Formula  Symmetry  System  measured  Theory  Remark  Atomic volume [Å^3/atom]
Ca$_{4}$Mg$_{4}$Si$_{3}$Ge  I4mm, #107  -  -  DFT-r2SCAN  -  23.4
TiTe2  P63mc  -  TiTe2 (P-3m1): volume = 26.76 Å³/atom (diffraction)  r2SCAN+rVV10  -  28.0
AgGaP$_{2}$Se$_{6}$  P-31c, #163  biaxially strained by -0.5% in the (0001) plane  unstrained AgGaP2Se6 (P-31c): volume = 23.44 Å³/atom (diffraction)  HSE06+D3  -  23.8
Ru$_{8}$Co  I4/mmm, #139  -  -  DFT-r2SCAN  -  13.9
Ti$_{2}$AsPSe$_{8}$  C2/m, #12  biaxially strained by -1.2% in the (001) plane  -  r2SCAN+D3(BJ)  -  21.9
Ti$_{4}$C$_{5}$  I4/m, #87  -  -  DFT-r2SCAN  -  11.2
CoAgCu3  R3m  -  -  EAM (force field)  -  13.1
Ac$_{2}$HfN$_{2}$O$_{2}$  I4/mmm, #139  -  -  revTPSS  -  16.4
Mg$_{3}$SnSSe$_{3}$  Cm, #8  -  -  DFT-PBEsol  -  21.2
Cu2GeS3  Cm  Imm2 order  -  DFT-PBEsol  doubtful: it relaxed to a cell whose proportions differ from the given one's by over 8%  18.0
Sn$_{4}$PbSe$_{5}$  I4/m, #87  under uniaxial strain of -1.2% in the [100] direction  -  DFT-r2SCAN  -  27.6
HfTa2CrC3  R3m  -  -  DFT-r2SCAN  doubtful: a missing or small moment may come from starting with too little spin, or none  11.9
PbCd2SeTe2  P3m1  at 1 GPa  -  DFT-r2SCAN  -  35.6
ordered Ga$_{0.625}$Al$_{0.375}$P  Amm2, #38  -  -  DFT-PBEsol  -  20.2
CH$_{4}$N$_{2}$Se  Pmc2$_{1}$, #26  -  -  HSE06+D3  -  12.0
ScInSn  Cmcm  -  -  PET-MAD-S 1.6 (machine-learned potential)  -  23.2
Ta3Pt2  I4/mmm  -  -  MACE-MPA-0 (machine-learned potential)  -  16.9
TiP-type HfAs  -  biaxially strained by +2% in the (0001) plane  -  DFT-r2SCAN  -  20.1
Ta7Li6  R-3m  -  -  DFT-PBEsol  -  15.6
MgHg$_{2}$STe$_{2}$  Cm, #8  under an applied pressure of 0.5 GPa  -  DFT-PBEsol  -  30.2
beta-acetonitrile (C$_{2}$H$_{3}$N)  -  under an applied pressure of 1 GPa  C2H3N (Cmc21) at ambient pressure: volume = 10.74 Å³/atom (206 K, diffraction)  PBEsol+D3(BJ)  -  8.4
HfCo4Ge6  I-42m  +0.5% uniaxial strain along [110]  -  DFT-r2SCAN  -  14.6
TaZrTi$_{2}$O$_{8}$  P422, #89  -  -  DFT-PBEsol  -  10.2
Ca$_{2}$IrNi$_{3}$P$_{4}$  P-4m2, #115  under an applied pressure of 16 GPa  -  DFT-HSE06  -  13.3
Li$_{2}$SrGeSe$_{4}$  I-42m, #121  under an applied pressure of 0.5 GPa  -  DFT (LDA)  -  22.4
C$_{10}$H$_{14}$MgN$_{4}$O$_{8}$  P-1, #2  under an applied pressure of 1 GPa  C10H14MgN4O8 (P-1) at ambient pressure: volume = 9.69 Å³/atom (293 K, diffraction)  r2SCAN+D3(BJ)  -  8.7
MoWCoNi$_{2}$Si$_{4}$  C2, #5  C2 ordering, 0% unlike pairs  -  DFT-r2SCAN  -  13.9
Lu$_{2}$Pt$_{3}$Pd$_{3}$  Pmmm, #47  -  -  DFT-r2SCAN  -  16.7
SnSiO4  P312  +3% biaxial strain in the (0001) plane  -  CHGNet 0.3.0 (machine-learned potential)  -  20.7
C4H20B4Cl2N2O6  P-1  at 3 GPa  -  r2SCAN+D3(BJ)  -  7.9
Cu$_{2}$ZnCdGa$_{2}$S$_{6}$  P1, #1  biaxially strained by -2.4% in the (001) plane  -  r2SCAN+D3(BJ)  -  18.9
Ca2MgRu2  Immm  -  -  DFT-r2SCAN  -  21.9